formula	space group	case	expt.	functional	remark	result
InLaBa2O5	Ima2	-	-	r2SCAN meta-GGA	-	calculated band gap 1.76 eV
GeTc2O6	P-31m	-	-	r2SCAN meta-GGA	-	calculated band gap 1.45 eV
Ti3Ga2	P4/mbm	-	-	r2SCAN meta-GGA	-	magnetic moment 0.00 μB/atom
CsScCl3	P63/mmc	-	-	HSE06 hybrid DFT	-	calculated band gap 0.93 eV
Mn3B10	C2/m	u: 7.1, double counting: fixed, kelvin: 600	-	PBEsol+DMFT at 600 K with U = 7.1 eV and a fixed double counting, paramagnetic	-	paramagnet's gap by DMFT 0.0 eV; mass enhancement by DMFT 1.8; electronic heat capacity coefficient γ by DMFT, per formula unit 18.4 mJ/(mol K²); paramagnet's largest lasting local moment along one axis by DMFT 0.5 μB; largest instantaneous local moment along one axis by DMFT 1.84 μB
KCo4O8	R3m	-	-	r2SCAN meta-GGA	-	formation energy -1.30 eV/atom
VKCl3	P-1	transition: Néel	-	r2SCAN+rVV10 fit to orders	-	Curie-Weiss temperature by the fit to orders -769 K
avogadrite (KBF4)	-	-	-	HSE06 hybrid DFT	-	calculated band gap 10.83 eV
CrPSe3	P2_1/m	-	CrPSe3 (C2/m): ordered moment = 3.2 μB (for Cr, 25 K, neutron powder diffraction)	r2SCAN+rVV10	-	largest atomic moment 2.86 μB; magnetisation 0.31 T
Ni3MnO4	Pm-3m	-	-	r2SCAN+U	-	formation energy -1.38 eV/atom
MoIn3Br5	C2/m	-	-	r2SCAN+U	-	volume 35.6 Å³/atom
BeNi2H	P-4m2	-	-	r2SCAN meta-GGA	-	magnetic moment 0.00 μB/atom
GeS2	P4_2/nmc	-	GeS2 (amorphous, glass): optical gap = 3.2 eV (approximate)	HSE06 hybrid DFT	-	calculated band gap 2.27 eV
B2 MoW	Pm-3m	-	-	DFT (PBE)	-	density 14.56 g/cm³; energy above competing phases -10 meV/atom; cohesive energy 7.36 eV/atom; states at Fermi level 0.51 per eV per atom
K2S3	Cmc21	-	density = 2.102 g/cm³	r2SCAN+rVV10	-	density 2.20 g/cm³; energy above competing phases -34 meV/atom; cohesive energy 3.19 eV/atom
PtUAs	P6_3/mmc	-	-	r2SCAN meta-GGA	the magnetic order is undecided	largest atomic moment 2.60 μB; magnetisation 0.55 T; size of the spin polarisation at Fermi level 85 %; lead of parallel spins over the best other order 3.5 meV per magnetic atom